| formula | symmetry | system | functional | remark | result | experiment |
|---|---|---|---|---|---|---|
| NaSn2As2 | R-3m | +2.4% strain along [1-100], no Poisson relaxation | DFT (PBEsol) | - | mean NN distance 2.775 Å; minimum first-shell coordination distance d_min of Na 3.093 Å; distance from Na to its farthest first-shell neighbor 3.104 Å | - |
| O1-NiO2 | P-3m1 | ε_biax = +0.5% in the (0001) plane | PET-MAD-S 1.6+D3(BJ) (machine-learned potential) | - | average volume per atom 10.0 Å3/atom | - |
| Ca3In | Fm-3m | ε_biax = +2% in the (001) plane | r2SCAN meta-GGA | - | average volume per atom 33.2 Å3/atom | - |
| ZnIn2S4 | - | 2D slab, ε_biax = +1.2% in plane | DFT (PBE) | - | strain energy 2.289 meV/atom; average in-plane stress (tensile positive) 1.909 N/m | - |
| Al2TeSe | - | 2D slab | PBE+D3(BJ) | - | average in-plane Young's modulus of the sheet 63.11 N/m | - |
| Mg3ZnO4 | P4/mmm | - | rigid-ion Morse (force field) | - | Hill shear modulus 103.5 GPa; aggregate Young's modulus Y (VRH) 258.8 GPa; energy relative to the R-3m phase 1.00 meV/atom | - |
| Ga5Al3Se6S2 | P3m1 | ε_biax = +2% in the (0001) plane | PBE+D3(BJ) | - | calculated band gap 0.62 eV | - |
| InAlAsSb | R3m | lattice fixed to that of GaAlAsSb | SevenNet-l3i5 (machine-learned potential) | - | frequency of the lowest Γ-point optical mode (negative values denote imaginary frequencies) 32.52 cm⁻¹ | - |
| HfTi2VO8 | Cm | ε_biax = -3% in the (001) plane | DFT (PBE) | - | cell parameter a 12.06 Å; cell length b 3.723 Å; c lattice constant 6.844 Å; ρ 5.099 g cm⁻³; mean NN distance 1.859 Å; minimum first-shell coordination distance d_min of Hf 1.949 Å | - |
| Zr2Fe | I4/mcm | +3.38% shear strain between [001] and [110] | DFT-LDA | - | calculated band gap 0.00 eV | unstrained Zr2Fe (I4/mcm): band gap = 0 eV (a metal, no gap) |
| AgGaTe2 | I-42d | - | PET-MAD-S 1.6 (machine-learned potential) | - | bulk modulus B0 45 GPa | bulk modulus = 41.2 GPa (by x-ray diffraction under pressure, on a powder) |
| LiAuCl2 | R-3m | - | r2SCAN meta-GGA | - | ρ 5.889 g cm⁻³; mean NN distance 2.639 Å; cell parameter a 3.739 Å; average Au-site bond length (6 nearest neighbors) 2.794 Å | - |
| Se2SiO6 | P21/c | - | HSE06@PBE | - | calculated band gap 5.83 eV | - |
| KScF4 | I-4m2 | - | r2SCAN meta-GGA | - | average volume per atom 16.1 Å3/atom | KScF4 (C2/m): volume = 16.71 Å³/atom (293 K, diffraction) |
| PbTaCSn | P3m1 | on the lattice of GeTaCSn | DFT (PBEsol) | - | DOS within ~0.2 eV of EF 0.567 states/eV per atom | - |
| CdAlS2Cl | P2/m | lattice fixed to that of CdScS2Cl | DFT (PBE) | - | conduction-band effective mass 0.19 m_e | - |
| HfWCo | Fmmm | - | DFT (PBEsol) | - | cell parameter a 4.917 Å; cell length b 8.551 Å; c lattice constant 8.638 Å; ρ 15.41 g cm⁻³; mean NN distance 2.548 Å; minimum first-shell coordination distance d_min of Co 2.458 Å | - |
| Pt2GeSi | P4/mmm | - | LAK | - | DOS within ~0.2 eV of EF 0.465 states/eV per atom; Fermi-surface average of vF 6.547 10⁵ m/s | - |
| SrRuO3 | I4/mcm | - | PW91 | - | DOS within ~0.2 eV of EF 0.462 states/eV per atom; spin polarisation in the vicinity of the Fermi level -29.91 %; maximum spin magnetic moment on a single atom 1.189 Bohr magnetons | SrRuO3 (Pnma): ordered moment = 1.4 μB (for Ru, neutron powder diffraction) |
| 14H-SiC | - | -1.6% [1-100] uniaxial strain | r2SCAN meta-GGA | - | calculated minimum direct band gap 3.298 eV | unstrained SiC (3C, F-43m): smallest direct gap = 6.0 eV (298 K) |
| InGaS2 | - | 2D slab, ε_biax = +1% in plane | DFT (PBEsol) | - | frequency of the lowest Γ-point optical mode (negative values denote imaginary frequencies) 53.79 cm⁻¹ | - |
| InGa2AsBi2 | Cm | - | DFT (PBEsol) | doubtful: it includes the strain energy of another functional's geometry | ΔHf -0.01 eV per atom | - |
| InGaAsSb | I-4m2 | - | PET-OMAD-S (machine-learned potential) | - | ΔHf -0.14 eV per atom | - |
| Cd2PF | R-3m | - | PET-OMat-S (machine-learned potential) | doubtful: it relaxed to a cell whose proportions differ from the given one's by over 8% | average volume per atom 19.2 Å3/atom | - |
| Al2AsSb | R3m | (11-20)-plane biaxial strain: +2%, cell clamped out of plane | DFT (PBE) | without LO-TO splitting | highest phonon wavenumber at q = 0 (without LO–TO splitting) 328 cm⁻¹ | - |
| Hf2TiS6 | - | 2D slab | DFT (PBEsol) | - | VBM depth below vacuum 6.10 eV | - |
| LaTe2 | Pmmn | - | r2SCAN+D3(BJ) | - | ρ 6.874 g cm⁻³; mean NN distance 3.283 Å; cell parameter a 4.535 Å; cell length b 4.557 Å; c lattice constant 9.214 Å; closest interatomic contact involving lanthanum 3.317 Å | LaTe2 (Fe2As structure, P4/nmm): density = 6.82 g/cm³ |
| HfSi3C2Ge2 | P3m1 | - | DFT-LDA | - | DOS within ~0.2 eV of EF 0.298 states/eV per atom | - |
| CdPbTe2 | P3m1 | - | DFT (PBEsol) | - | conduction-band effective mass 0.31 m_e | - |
| NbW2Mo3 | C2/m | ε_biax = +1.6% in the (010) plane | r2SCAN meta-GGA | - | average volume per atom 16.4 Å3/atom | - |
| CdHgTe2 | P4/mmm | - | r2SCAN+rVV10 | - | DOS within ~0.2 eV of EF 0.445 states/eV per atom; Fermi-surface average of vF 6.523 10⁵ m/s; Hill shear modulus 23.04 GPa; aggregate Young's modulus Y (VRH) 60.96 GPa; elastic stiffness constant C11 89.50 GPa; elastic stiffness constant C12 47.83 GPa | - |
| ZnSiN2 | R3m | ε_biax = -1% in the (0001) plane | HSE06@PBE | - | calculated minimum direct band gap 2.130 eV | - |